## BiGeTe3 (P-31m, no. 162)
r2SCANh results
formation enthalpy: -0.21 eV/atom

## CaMn2Bi2 (P2_1/m, no. 11)
r2SCAN+rVV10 results
formation enthalpy: -0.39 eV/atom

## cubic ZrAl3
r2SCAN+rVV10 results
formation enthalpy: -0.50 eV/atom
measured: ZrAl3 (D023 tetragonal (tI16), I4/mmm): formation enthalpy -206.4 kJ/mol, or -0.5348 eV/atom (298 K, solution calorimetry in liquid Al)

## HoInSn (Cmcm, no. 63)
r2SCAN+rVV10 results
formation enthalpy: -0.61 eV/atom

## AgCdAlTe3 (I-42d, no. 122)
r2SCAN+rVV10 results
formation enthalpy: -0.43 eV/atom

## BiSnO2Br (Cmcm, no. 63)
r2SCAN+rVV10 results
formation enthalpy: -1.32 eV/atom

## D019 WCo3 (P6_3/mmc, no. 194)
r²SCAN results
formation enthalpy: 0.09 eV/atom

## NaGeTe2 (P-1, no. 2)
r2SCAN+rVV10 results
formation enthalpy: -0.50 eV/atom

## Hg6Tl (P4/mmm, no. 123)
r2SCAN+rVV10 results
formation enthalpy: 0.02 eV/atom

## Cs2Zn3SnP4 (Ibam)
r²SCAN results
formation enthalpy: -0.43 eV/atom

## ordered Cu2Hg0.6Cd0.4SnS4 (C2, no. 5)
r²SCAN results
formation enthalpy: -0.44 eV/atom

## pyrargyrite (Ag3SbS3) (R3c)
r²SCAN results
formation enthalpy: -0.21 eV/atom
measured: formation enthalpy -141 kJ/mol, or -0.209 eV per atom (at 298 K, by electromotive force measurements)

## Ti2V2C3 (C2/m, no. 12)
r²SCAN results
formation enthalpy: -0.82 eV/atom

## PbTiO4 (I4_1md, no. 109)
HSE06 results
formation enthalpy: -1.89 eV/atom

## KLi2Cu3As2 (R-3m, no. 166)
r²SCAN results
formation enthalpy: -0.42 eV/atom

## scheelite-type YAsO4
r2SCAN+rVV10 results
formation enthalpy: -2.68 eV/atom

## thortveitite-type Sc2Ge2O7 (C2/m)
HSEsol results
formation enthalpy: -2.75 eV/atom

## AgAuTe2Se2 (P2/c)
r2SCAN+rVV10 results
formation enthalpy: -0.08 eV/atom

## Gd2Tl3Sn3 (Pmmm, no. 47)
r²SCAN results
formation enthalpy: -0.38 eV/atom

## ordered Mg0.25Zn0.75Te (I-42m, no. 121)
r²SCAN results
formation enthalpy: -0.68 eV/atom

## Sr2BN2F (Pnma, no. 62)
r²SCAN results
formation enthalpy: -2.04 eV/atom

## Mn2RhGe3 (Cmmm, no. 65)
r²SCAN results
formation enthalpy: -0.20 eV/atom

## TbCd2Sn (P4/mmm, no. 123)
r2SCAN+rVV10 results
formation enthalpy: -0.51 eV/atom

## CsSmZnTe3 (Cmcm, no. 63)
r2SCAN+rVV10 results
formation enthalpy: -1.31 eV/atom